Calculated properties

Be2SnSiP4 (I-4) | GW (G0W0@r2SCAN) | calculated smallest direct gap 2.034 eV
gamma-GaSe (R3m, #160), +0.8% uniaxial strain parallel to [11-20] | r2SCAN+D3(BJ) | calculated smallest direct gap 1.385 eV; vs measured: unstrained GaSe (R3m): band gap = 2.1 eV (Photoluminescence)
NiAs-type MgSe (P63/mmc) | HSE12 | calculated smallest direct gap 3.800 eV; vs measured: MgSe (zincblende, F-43m): band gap = 4.0 eV
Ca3Cd2Cu2As4 (P-3m1, #164) | HSE06 | calculated smallest direct gap 0.945 eV
Ag2PtF6 (R-3, #148), +2.25% shear deformation between [1-100] and [0001] | WC | calculated smallest direct gap 2.214 eV
Na3Li3TePo2 (Imm2, #44), +0.75% uniaxial strain parallel to [001] | HISS+SOC | calculated smallest direct gap 2.107 eV
ordered Sc0.25In0.5Al0.25N (Cmmm, #65), at 6 gigapascals | r2SCAN | calculated smallest direct gap 1.723 eV
Mg2ZnCdPt2O8 (Imm2), +0.5% uniaxial strain along [010] | HSE06 | calculated smallest direct gap 2.714 eV
Pb3ZnS3Te (Pm, #6) | LDA | calculated smallest direct gap 1.156 eV
2H-BaNiO3, -2% uniaxial strain parallel to [0001] | HISS+SOC | calculated smallest direct gap 3.951 eV | E_strain 5.082 meV/atom | uniaxial stress (+ tensile, − compressive) -6.336 GPa
HfSe3 (P21/m) | LDA | calculated smallest direct gap 0.532 eV
CsRb5Au2Br4 (C2/m) | GW (G0W0@r2SCAN) | calculated smallest direct gap 5.517 eV
ordered AlP0.5Sb0.5 (R3m, #160) | HSE06 | calculated smallest direct gap 1.241 eV
epsilon-InSe, +2.25% shear deformation between [1-100] and [0001] | HSE06+D3 | calculated smallest direct gap 1.224 eV | E_strain 0.284 meV/atom | shearing stress 0.139 GPa; vs measured: unstrained InSe (P-6m2): band gap = 1.31 eV (4 K, near-band-edge photoluminescence peak)
MgSeO4 (I-4, #82), under biaxial strain of +1.5% in the (001) plane | HSE06 | calculated smallest direct gap 6.287 eV
c-BN | HSE06 | calculated smallest direct gap 10.53 eV; vs measured: BN (hexagonal layered, P63/mmc): smallest direct gap = 6.36 eV (film, 300 K, photocurrent excitation spectroscopy)
Al3PAs2 (Imm2, #44), at 2 gigapascals | r2SCAN | calculated smallest direct gap 1.895 eV
Al2Te5 (Cmc2_1, #36), under biaxial strain of +1% in the (001) plane | rVV10 | calculated smallest direct gap 0.991 eV
GaAlBAs3 (Imm2, #44) | revM06 | calculated smallest direct gap 2.874 eV
B3As2Sb (I-4m2), +2% biaxial strain in the (001) plane | evGW0@r2SCAN | calculated smallest direct gap 1.332 eV
CsKAg2Te2 (P-3m1), on the lattice of CsKNa2Te2 | PBEsol | calculated smallest direct gap 0.551 eV
RbBrF2 (P63/mmc), +2% biaxial strain in the (0001) plane, other dimensions held | LDA | calculated smallest direct gap 2.778 eV
Na3InP2 (Ibam, #72), under biaxial strain of -3% in the (001) plane | PBEsol | calculated smallest direct gap 0.854 eV; vs measured: unstrained Na3InP2 (P21/c): band gap = 1.37 eV (powder, UV-Vis reflectance)
chalcopyrite ZnGeP2 (I-42d, #122) | HSE06 | calculated smallest direct gap 2.065 eV; vs measured: smallest direct gap = 2.39 eV (300 K, reflectance spectra)